First-principles data

In experiments on ZnSe (F-43m), the volume is 22.55 Å³/atom (diffraction). When zinc-blende ZnSe [F-43m] is calculated with r2SCAN+rVV10, the cell volume per atom is 22.4 A^3/atom. We ran r2SCAN on rhombohedral potassium thallium oxide (KTlO2) [R-3m, #166] and found that its cell volume per atom is 15.7 A^3/atom. When cubic Y-Pd-Al compound YPd2Al [Fm-3m, #225] is calculated with r2SCAN, the cell volume per atom is 17.9 A^3/atom. When trigonal Rb2SiF6 (rubidium hexafluorosilicate) [P-3m1, #164] is calculated with PBEsol, the cell volume per atom is 15.1 A^3/atom.